{"compound": "sinoite (disilicon dinitride oxide)", "method": "DFT (LDA)", "cell volume per atom [Å³/atom]": 12, "experimental value": "volume = 11.81 Å³/atom (diffraction)"}
{"compound": "indium", "space_group": "Im-3m, #229", "method": "PET-OMAD-S (machine-learned potential)", "cell volume per atom [Å³/atom]": 26, "experimental value": "In (I4/mmm): volume = 26.14 Å³/atom (diffraction)"}
{"compound": "Ruddlesden-Popper Ba2SnO4", "space_group": "I4/mmm", "method": "DFT (LDA)", "cell volume per atom [Å³/atom]": 16, "experimental value": "volume = 16.17 Å³/atom (diffraction)"}
{"compound": "SrCoO2 (strontium cobalt oxide)", "space_group": "P3121, #152", "method": "PET-OMat-S (machine-learned potential)", "cell volume per atom [Å³/atom]": 16}
{"compound": "PdNiSi2 (palladium nickel silicide)", "space_group": "P21, #4", "method": "DFT-PBEsol", "cell volume per atom [Å³/atom]": 13}
{"compound": "Si3GeSn2", "space_group": "P3m1, #156", "method": "PET-OMAD-S (machine-learned potential)", "cell volume per atom [Å³/atom]": 25}
{"compound": "HfSiC2", "space_group": "R3m, #160", "method": "PET-MAD-S 1.6+D3(BJ) (machine-learned potential)", "cell volume per atom [Å³/atom]": 13}
{"compound": "Hf2ZrW2N5 (hafnium zirconium tungsten nitride)", "space_group": "Imm2, #44", "method": "DFT (LDA)", "cell volume per atom [Å³/atom]": 11}
{"compound": "ordered Sr0.5Ca0.5TiO3", "space_group": "I-42m, #121", "method": "SevenNet-0 (machine-learned potential)", "cell volume per atom [Å³/atom]": 12}
{"compound": "LiAgF4 (lithium silver fluoride)", "space_group": "P21/c, #14", "method": "DFT (r2SCAN)", "cell volume per atom [Å³/atom]": 13}
{"compound": "ordered AlSe0.5S0.5", "space_group": "R3m, #160", "method": "PBE+D3(BJ)", "cell volume per atom [Å³/atom]": 23}
{"compound": "HfWN2", "space_group": "P-6m2", "method": "DFT (r2SCAN)", "cell volume per atom [Å³/atom]": 11}
{"compound": "ordered Ir2NiPdGe1.5Si2.5", "space_group": "Pm, #6", "method": "DFT (r2SCAN)", "cell volume per atom [Å³/atom]": 14}
{"compound": "YSc4AlGaN7", "space_group": "Cm", "method": "SevenNet-0 (machine-learned potential)", "cell volume per atom [Å³/atom]": 11}
{"compound": "ordered Hf0.5Ti0.5SnS4", "space_group": "C2/m, #12", "method": "PET-OMat-S+D3(BJ) (machine-learned potential)", "cell volume per atom [Å³/atom]": 22}
{"compound": "ordered Sc0.75In0.25N", "space_group": "Pmmm, #47", "method": "MACE-MPA-0+D3(BJ) (machine-learned potential)", "cell volume per atom [Å³/atom]": 11}